Simulation summary

compound & space group & case & method & remark & result & experiment \\
\hline
ordered Zr0.5Ti0.5O2 & I-4m2 & - & r2SCAN & - & formation energy -3.5 eV per atom & ZrTiO4 (Pbcn): formation enthalpy -2024.1 kJ/mol (298 K) \\
Sr2RuRhGe2 & P-4m2 & - & PET-OMat-S (machine-learned potential) & doubtful: it relaxed to a cell whose proportions differ from the given one's by over 8% & elastic constant C11 111.6 GPa; elastic constant C12 31.64 GPa; elastic constant C13 10.91 GPa; elastic constant C33 -11.94 GPa; elastic constant C44 22.52 GPa & - \\
Pb2Ti3O8 & C2/m & +0.5% biaxial strain in the (010) plane & r2SCAN & without LO-TO splitting & highest zone-center phonon frequency 679 cm⁻¹ & - \\
Ru2ZnB2 & P4/mbm & at the lattice parameters of MgRu2B2 & AM05 & - & density of states within about 0.2 eV of the Fermi level 0.394 states/eV per atom & - \\
AlGa4PAs4 & R3m & (0001) biaxial strain, ε = -0.75% & HSE06 & - & volume 22 Å³ per atom & - \\
beta-Sn & I41/amd & +1% uniaxial strain along [100] & SevenNet-l3i5 (machine-learned potential) & - & volume 28 Å³ per atom & unstrained Sn (I41/amd): volume 27.06 Å³/atom (298 K, diffraction) \\
SnBa3O & Imma & - & optPBE-vdW & - & volume 33 Å³ per atom & SnBa3O (Pm-3m): volume 32.34 Å³/atom (diffraction) \\
GaIr2Hf & Fmmm & - & PBEsol & - & density of states within about 0.4 eV of the Fermi level 0.236 states/eV per atom & - \\